[SCAN] wurtzite GaN: elastic stiffness constant C33 = 419 GPa, elastic stiffness constant C44 = 102 GPa, elastic stiffness constant C66 = 115 GPa [experiment: C33 = 381 GPa (wurtzite, single crystal, GaN substrate), C44 = 105 GPa (wurtzite, single crystal, bulk), C66 = 123 GPa]
[HSE06+D3] FeOCl in Pmmn: elastic stiffness constant C33 = 29.7 GPa, elastic stiffness constant C44 = 11.7 GPa, elastic stiffness constant C66 = 61.2 GPa
[DFT-PBEsol] layered LiCoO2: elastic stiffness constant C33 = 224 GPa, elastic stiffness constant C44 = 60.0 GPa, elastic stiffness constant C66 = 128 GPa
[r2SCANh] strontianite (SrCO3): elastic stiffness constant C33 = 111 GPa, elastic stiffness constant C44 = 39.4 GPa, elastic stiffness constant C66 = 28.6 GPa
[PBE+D3] CaPtO3 in No. 63: elastic stiffness constant C33 = 312 GPa, elastic stiffness constant C44 = 66.4 GPa, elastic stiffness constant C66 = 85.2 GPa
[LAK] hexagonal TiB2: elastic stiffness constant C33 = 475 GPa, elastic stiffness constant C44 = 274 GPa, elastic stiffness constant C66 = 314 GPa [experiment: C33 = 432 GPa (single crystal, dynamic resonance), C44 = 250 GPa (single crystal), C66 = 299 GPa (single crystal, 300 K, rectangular parallelepiped resonance)]
[MS2] PbHfO3 in Pbam: elastic stiffness constant C33 = 265 GPa, elastic stiffness constant C44 = 73.8 GPa, elastic stiffness constant C66 = 87.3 GPa
[HSE06+D3] YAlO3 perovskite: elastic stiffness constant C33 = 405 GPa, elastic stiffness constant C44 = 154 GPa, elastic stiffness constant C66 = 179 GPa